compound  symmetry  system  functional  remark  top zone-centre optical mode [cm-1]  experiment
Sn2BiNbO6  R3  -  r²SCAN+rVV10  without LO-TO splitting  716  -
SrNiGa3  I4mm  -  hybrid DFT (HSE06)  without LO-TO splitting  211  -
ordered In0.75Ga0.25P0.5Sb0.5  R3m  +2.4% biaxial strain in the (0001) plane  DFT (PBEsol)  without LO-TO splitting  329  -
VSnO2  R-3m  -  DFT (PBEsol)  without LO-TO splitting  490  -
LaIn2BiTe4  P2/m  -  DFT (PBEsol)  without LO-TO splitting  137  -
CaNiAsN  P4/nmm  -  PET-OMat-S (machine-learned potential)  without LO-TO splitting  769  -
tetragonal yttrium dicarbide  -  -2% biaxial strain in the (001) plane  SOGGA  without LO-TO splitting  1626  -
WMoRhCu  Pmmm  -  hybrid DFT (HSE06)  without LO-TO splitting  238  -
Mg2GeO4  Fd-3m  at 3 GPa  PET-OMat-S (machine-learned potential)  without LO-TO splitting  732  Mg2GeO4 (Fd-3m) at ambient pressure: highest zone-centre phonon = 777 cm⁻¹ (powder, Raman)
In2GeTe  I-42d  -  vdW-DF-cx  without LO-TO splitting  235  -
TiCuZnAl  Pmmm  on the lattice of TiAuZnAl  DFT (r2SCAN)  without LO-TO splitting  324  -
Mo2ZrS3Te3  P3m1  on the lattice of Hf2ZrS3Te3  rVV10  without LO-TO splitting  290  -
ordered In0.25Ga0.75Te0.75S0.25  P3m1  at 1.5 GPa  r²SCAN+D3(BJ)  without LO-TO splitting  299  -
ordered HgTeSe1.5S0.5  Cm  -  PET-OMat-S+D3(BJ) (machine-learned potential)  without LO-TO splitting  279  -
Cu2HgTiSSe3  Cm  +1.5% shear strain between [001] and [010]  DFT (PBEsol)  without LO-TO splitting  393  -
Ta5V  Cmmm  +2.25% biaxial strain in the (010) plane, other dimensions held  DFT (PBEsol)  without LO-TO splitting  202  -
SrAuSb  P-6m2  -  DFT (r2SCAN)  without LO-TO splitting  155  -
Ta3W5  Im-3m  -  DFT (PBEsol)  without LO-TO splitting  212  -
KRbAg2O4  Amm2  at 2.5 GPa  DFT (r2SCAN)  without LO-TO splitting  608  -
rubidium tantalate  R-3  on the lattice of KTaO3  MACE-MPA-0 (machine-learned potential)  without LO-TO splitting  778  -
Sc4Se3SCl4  Fmm2  -  r²SCAN+D3(BJ)  without LO-TO splitting  330  -
Ti4AlN2S  P-6m2  -  HSE12s  without LO-TO splitting  600  -
wurtz-stannite Ag2CdSiS4  -  -  r²SCAN+D4  without LO-TO splitting  526  -
ordered Mg0.8Zn0.2O  R-3m  -  MACE-MPA-0 (machine-learned potential)  without LO-TO splitting  583  -